Within r2SCAN+rVV10, CsZnPuCl6 [P312, trigonal] is found to have a volume per atom of 34 A^3/atom.

Within r2SCAN+rVV10, KAg3ZrS4 [P-43m, cubic] is found to have a volume per atom of 27 A^3/atom.

Fe6Al5 [C2/m, monoclinic] was studied in r²SCAN, where its volume per atom equals 13 A^3/atom.

Within r2SCAN+rVV10, Cs2NpO2Br4 [C2/m, monoclinic] is found to have a volume per atom of 32 A^3/atom.

Within r²SCAN, Ca4IrAg [C2/c] is found to have a volume per atom of 29 A^3/atom.

Within r²SCAN, Pd6InGe [P4/mmm] is found to have a volume per atom of 15 A^3/atom.

Within r2SCAN+U, FrNiNbO2F4 [C2, monoclinic] is found to have a volume per atom of 16 A^3/atom.

Within r²SCAN, strontium aluminosilicate [P-3c1, trigonal] is found to have a volume per atom of 14 A^3/atom.

Within r²SCAN, Li3NpO4 [I4/mmm] is found to have a volume per atom of 10 A^3/atom.

HfAg3Zn12 [P4/mmm, tetragonal] was studied in r²SCAN, where its volume per atom equals 15 A^3/atom.

LaNiCu [Pmma, orthorhombic] was studied in r²SCAN, where its volume per atom equals 20 A^3/atom.

Na4Ge2S5 [P-1] was studied in r²SCAN, where its volume per atom equals 22 A^3/atom.

FeTiO4 [I-4m2, tetragonal] was studied in r2SCAN+U, where its volume per atom equals 11 A^3/atom.

Within r²SCAN, Y5Mg5Fe4Al12Si6 [P4/mmm] is found to have a volume per atom of 18 A^3/atom. In experiments on it, the volume is 17.44 Å³/atom (296 K, diffraction).

Hf3Ni4Si2 [P-62m, hexagonal] was studied in r²SCAN, where its volume per atom equals 14 A^3/atom.

BaLa3Mg4 [Pmmm, orthorhombic] was studied in r²SCAN, where its volume per atom equals 34 A^3/atom.

Within r²SCAN, La2MnCu3Ge4 [P-4m2, tetragonal] is found to have a volume per atom of 19 A^3/atom.

Within r²SCAN, Y2Ni4AlSi3 [P-4m2] is found to have a volume per atom of 15 A^3/atom.

Within r²SCAN, PuCu6Al6 [Immm] is found to have a volume per atom of 14 A^3/atom.

Ni2Rh4Cu3 [C2/m, monoclinic] was studied in r²SCAN, where its volume per atom equals 13 A^3/atom.

RuBrF4 [P1, triclinic] was studied in r2SCAN+rVV10, where its volume per atom equals 18 A^3/atom.

Sr2PAt [R-3m] was studied in r2SCAN+rVV10, where its volume per atom equals 35 A^3/atom.

Within r²SCAN, MgCuAs [P63mc, hexagonal] is found to have a volume per atom of 16 A^3/atom. Measurements on MgCuAs (P4/nmm) find a volume of 16.31 Å³/atom (diffraction).

Within r²SCAN, La(OH)2Cl [Pnma] is found to have a volume per atom of 13 A^3/atom.

Ba3SnS4 [Pm-3m, cubic] was studied in r2SCAN+rVV10, where its volume per atom equals 31 A^3/atom.

LiEuW2O8 [P2/c] was studied in r²SCAN, where its volume per atom equals 13 A^3/atom.

Within r²SCAN, ZrCuAl [P-62m, hexagonal] is found to have a volume per atom of 16 A^3/atom.

Cd2SbP2I [C2/c, monoclinic] was studied in r2SCAN+rVV10, where its volume per atom equals 27 A^3/atom.

Within r²SCAN, Ni8Pt2Zn [C2/m] is found to have a volume per atom of 12 A^3/atom.

Rb3Ba2PaO6 [C2/m, monoclinic] was studied in r²SCAN, where its volume per atom equals 21 A^3/atom.

Within r²SCAN, Ca3Ag3SiP2 [P-62m, hexagonal] is found to have a volume per atom of 20 A^3/atom.

YScP2 [P4/mmm] was studied in r²SCAN, where its volume per atom equals 21 A^3/atom.